trigonal Ba3Nb2O9Y (P-3m1); DFT-PBEsol; N(E) within ~0.4 eV of E_F 0.220 states/eV per atom
monoclinic PTO (C2/m); r²SCAN+rVV10; volume per atom 13.7 Å³ per atom [experimental value: PbTiO3 (P4mm): volume 12.62 Å³/atom (298 K, diffraction)]
orthorhombic Ca2Ga2O5 (Ima2), P(O) (6-fold site), 1 out of 20; MACE-MPA-0+D3(BJ) (machine-learned potential); substitution energy E_sub 6.48 eV
orthorhombic GeNSc3 (Cmcm), Hf(Sc) (14-fold site), 1 out of 18; DFT-PBEsol; substitution energy E_sub 0.01 eV
hexagonal AuBaO2 (P6_3/mmc), (11-20) slab, slab thickness = 4.2 Å; WC; WF 4.61 eV
BaCa3Pd2O6 (C2); MACE-MPA-0 (machine-learned potential); heat of formation -2.14 eV atom⁻¹
cubic Ba2MnO6U (Fm-3m), U(Mn)⁰, 40 atoms per supercell; ωB97X (remark: doubtful); theoretical widest band gap in the vicinity of the Fermi level 6.056 eV
hexagonal IrSnZr (P-62c), Au(Ir) (10-fold site), 1 out of 12; DFT-r2SCAN; N(E) within ~0.4 eV of E_F 0.308 states/eV per atom
orthorhombic BaMg2S3 (Immm); DFT-HSE06; theoretical widest band gap in the vicinity of the Fermi level 2.936 eV; theoretical HOMO-LUMO gap 2.936 eV
tetragonal AgO4VZn (I-4), (100) slab, slab thickness = 7.6 Å; DFT-r2SCAN; electron affinity χ 4.63 eV
monoclinic cesium tetrafluoroantimonate(III) (C2); SevenNet-0+D3(BJ) (machine-learned potential); min. optical phonon freq. at Γ (imag. as negative) 52.13 cm⁻¹
monoclinic LaLi2Te4Y (P2/m), Zn(Li) (site 2 of 2), 1 out of 8; DFT (LDA) (remark: doubtful: it includes the strain energy of another functional's geometry); substitution energy E_sub 2.23 eV